[DFT (LDA)] Si5C in I-4m2, (100) surface, 5.4 Å film, hydrogen-capped: electron affinity = 3.71 eV
[DFT-PBEsol] intermetallic ZrIr3, slab model of the (111) surface, roughly 9 Å in thickness, outermost Ir sites occupied by Cd: work function = 4.27 eV
[PBE+D3(BJ)] In2SeS in Cm: volume = 27.5 Å³ per atom
[DFT (LDA)] intermetallic Au5Cd8 in I-43m (remark: doubtful): density of states within about 0.4 eV of the Fermi level = 0.211 states/eV per atom
[DFT-PBEsol] Hf3AlN in Cmcm: lattice constant a = 3.280 Å, lattice constant b = 11.29 Å, lattice constant c = 8.812 Å, density = 11.73 g/cm³, mean distance to the nearest neighbour = 2.346 Å, shortest distance between two atoms = 2.214 Å [expt.: Hf3AlN (phase not stated): density 11.2 g/cm³ (ceramic)]
[DFT (LDA)] SiC in P63/mmc, (10-10) surface, 9.9 Å film: density of states within about 0.2 eV of the Fermi level = 0.439 states/eV per atom
[DFT-PBE] HfSiO4 (110) in F-43m, thickness t = 5.8 Å: mean distance to the nearest neighbour = 1.679 Å, distance between the film's outermost nuclei = 4.974 Å, shortest distance between two atoms = 1.551 Å
[DFT (r2SCAN)] intermetallic MgLaGa in P31m, neutral La_Ga (next to 6 La and 3 Mg), 27 atoms per supercell, pure elements as reference: defect formation energy = 3.27 eV
[DFT-PBEsol] PbCdSe2 in Pmn21 (remark: doubtful): mean electron mass = 0.25 electron masses
[PET-OMat-S (machine-learned potential)] Sn3SiS8, neutral V_S (site 3 of 3) in a sheet, 24 atoms per supercell, pure elements as reference: defect formation energy = 1.50 eV
[HSE06@PBE] InAl5PAs5 in Cm: calculated widest gap near the Fermi level = 1.853 eV, calculated gap between filled and empty levels = 1.853 eV
[DFT-PBE] Ge3SSeTe in Cm, Ag_Ge (next to 3 Se and 3 Te), -1.5% biaxial strain in the (11-20) plane, 1/12 doping: lattice constant a = 6.841 Å, lattice constant b = 4.003 Å, lattice constant c = 10.26 Å, mean distance from the doped site to its 6 nearest neighbours = 2.913 Å, change in volume per atom = -0.725 %
[HSE06@PBE] BiSbSe2Te in R3m, sheet, 1 layer: calculated smallest direct gap = 1.576 eV [expt.: bulk BiSbSe2Te (tetradymite solid solution, R-3m): band gap 0.3 eV (77 K, scanning tunneling spectroscopy)]
[PET-OMat-S (machine-learned potential)] FeNiGe2 in Pmn21: shear modulus (Hill average) = 64.91 GPa, Young's modulus (Hill average) = 168.3 GPa, Poisson's ratio (Hill average) = 0.297, longitudinal speed of sound in a polycrystal = 5.287 km/s, transverse speed of sound in a polycrystal = 2.842 km/s, elastic Debye temperature = 397.6 K
[DFT-PBEsol] ZrTiO4 (zirconium titanium oxide) in I-4m2, (100) surface, thickness t = 3.9 Å: electron affinity = 3.62 eV
[DFT (r2SCAN)] L11 PtAg, Li_Ag, 25% Li doping: density of states within about 0.4 eV of the Fermi level = 0.385 states/eV per atom
[DFT (r2SCAN)] MoP (molybdenum phosphide) in P-6m2, (11-20) surface, thickness t = 6.4 Å: surface energy = 2.51 J/m²
[DFT-PBE] ullmannite-type PdSbTe: density of states within about 0.4 eV of the Fermi level = 0.444 states/eV per atom
[PBE+D3(BJ)] CdSnGe2Te2 in R3m, free-standing 2D crystal, 2 layers thick: mean distance to the nearest neighbour = 2.697 Å, height between the outermost atoms = 21.30 Å, mean spacing of the layers = 12.00 Å
[SevenNet-l3i5+D3(BJ) (machine-learned potential)] HfSn2SSe5 in Cm: volume = 25.0 Å³ per atom
[r²SCAN+rVV10] intermetallic Nb3Mo4 (001) in C2/m, thickness t = 7.1 Å: density of states within about 0.2 eV of the Fermi level = 0.978 states/eV per atom
[DFT-PBEsol] SnGeO4 (100) in P-42_1m, thickness t = 6.9 Å: mean distance to the nearest neighbour = 1.891 Å, distance between the film's outermost nuclei = 6.703 Å, shortest distance between two atoms = 1.808 Å
[DFT-PBEsol] Sn2CGe in Pmn21, (100) surface, 7.8 Å film: surface energy = 0.89 J/m²
[PET-OMat-S (machine-learned potential)] ZrNbO4 (zirconium niobium oxide) in P-4m2, Ta_Zr, sublattice concentration 1/4: substitution energy = 2.68 eV